DFT results

When KCuC2 in C2/m is calculated with PBEsol (remark: doubtful: it relaxed to a cell whose proportions differ from the given one's by over 8%), the ⟨ε∞⟩ is 4.047 and the isotropically averaged refractive index n(λ → ∞) is 2.012. We ran PET-OMAD-S (machine-learned potential) on D022 VNi3 in I4/mmm, tetragonal (-0.75% isotropic strain within the (001) plane) and found that its mean atomic volume is 11 Å³ per atom. In the lab, unstrained VNi3 (I4/mmm) shows a volume of 11.31 Å³/atom (diffraction). We ran PBEsol on Ni8B3C in P422 and found that its DOS within ~0.4 eV of EF is 0.613 states/eV per atom, its arithmetic mean of the Voigt and Reuss shear moduli is 93.90 GPa, its Young's modulus (Voigt–Reuss–Hill average) is 253.4 GPa, its elastic constant C11 is 452.2 GPa, its elastic constant C12 is 238.9 GPa and its elastic constant C13 is 196.5 GPa. We ran optPBE-vdW on KRb2P in Fm-3m (remark: without LO-TO splitting) and found that its highest optical phonon frequency at Γ is 125 cm^-1. When BeAg2I3Br in Cm, monoclinic is calculated with rSCAN (remark: doubtful: it includes the strain energy of another functional's geometry), the formation energy from the elements is -0.6 eV/atom. When Hg2Zn3S3Te2 in R3m, rhombohedral is calculated with Stillinger-Weber (force field), the lowest zone-centre optic mode frequency (negative when imaginary) is 31.53 cm^-1. When HgSe in C2/m is calculated with optB88-vdW, the mean atomic volume is 26 Å³ per atom. Experiment gives HgSe (F-43m) a volume of 28.15 Å³/atom (diffraction). We ran PBEsol on Gd2In in P63/mmc and found that its density is 8.608 g cm⁻³, its mean nearest-neighbour distance is 3.173 angstrom, its lattice constant a is 5.357 angstrom, its unit cell dimension c is 6.664 angstrom and its average first-shell bond length around the Gd site is 3.434 angstrom. Measurements on it find a = 5.413, c = 6.756 Å (powder).